compound	symmetry	case	theory	result	measured
tetragonal intermetallic TiNb2MoCo8	#115	-	DFT (PBE)	lattice parameter a 4.730 Å; c 6.680 Å; theoretical density 8.901 g/cm3; mean distance to the closest neighbouring atom 2.484 Å	-
hexagonal titanium vanadium aluminum nitride Ti2V2AlN3	#186	at 8 GPa	DFT (PBE)	lattice parameter a 2.926 Å; c 22.66 Å; theoretical density 5.271 g/cm3; mean distance to the closest neighbouring atom 2.113 Å; shortest Ti nearest-neighbour distance 2.008 Å; maximum first-shell Ti–neighbour separation r_max 2.109 Å	-
MoIrSiGe	Pmm2	at 9 GPa	r2SCAN meta-GGA	lattice parameter a 2.996 Å; lattice constant b 4.239 Å; c 12.78 Å; theoretical density 11.94 g/cm3; mean distance to the closest neighbouring atom 2.572 Å; shortest Si nearest-neighbour distance 2.552 Å	-
alpha-cristobalite germanium dioxide	-	biaxially strained by -1.6% in the (001) plane	DFT (PBE)	lattice parameter a 4.997 Å; c 7.374 Å; theoretical density 3.774 g/cm3; mean distance to the closest neighbouring atom 1.780 Å; shortest Ge nearest-neighbour distance 1.780 Å; maximum first-shell Ge–neighbour separation r_max 1.784 Å	unstrained GeO2 (amorphous): density = 3600 kg/m³; unstrained GeO2 (α-cristobalite type, P41212): a = 4.99, c = 7.06 Å
K2NiF4-type barium orthostannate	-	-	DFT (PBEsol)	lattice parameter a 4.163 Å; c 13.27 Å; theoretical density 6.603 g/cm3; mean distance to the closest neighbouring atom 2.234 Å; shortest O nearest-neighbour distance 2.073 Å; maximum first-shell O–neighbour separation r_max 2.082 Å	a = 4.13, c = 13.27 Å (diffraction); Ba2SnO4 (I4/mmm): density = 6.4 g/cm³ (nanostructure, experimental, nanocrystalline powder, hydrostatic in toluene)
TiMoSe2S2	P-6m2	-1% biaxial strain in the (0001) plane	PBE+D3(BJ)	lattice parameter a 3.240 Å; c 12.35 Å; theoretical density 5.410 g/cm3; mean distance to the closest neighbouring atom 2.468 Å; shortest Se nearest-neighbour distance 2.516 Å; maximum first-shell Se–neighbour separation r_max 2.516 Å	-
tetragonal Zr3GeO8	#121	uniaxially strained by +1% along [110]	DFT (PBE)	lattice parameter a 5.057 Å; c 10.55 Å; theoretical density 5.838 g/cm3; mean distance to the closest neighbouring atom 1.961 Å; shortest O nearest-neighbour distance 1.795 Å; maximum first-shell O–neighbour separation r_max 2.199 Å	unstrained Zr3GeO8 (I-42m): a = 5.005, c = 10.452 Å (diffraction)
karrooite (magnesium dititanate)	#63	biaxially strained by +1% in the (001) plane	DFT (PBE)	lattice parameter a 3.791 Å; lattice constant b 9.913 Å; c 10.05 Å; theoretical density 3.519 g/cm3; mean distance to the closest neighbouring atom 1.910 Å; shortest Mg nearest-neighbour distance 2.035 Å	MgTi2O5 (Cmcm): a = 3.745, b = 9.728, c = 9.99 Å (diffraction, on the paper's own axes); unstrained MgTi2O5 (Cmcm): density = 3.66 g/cm³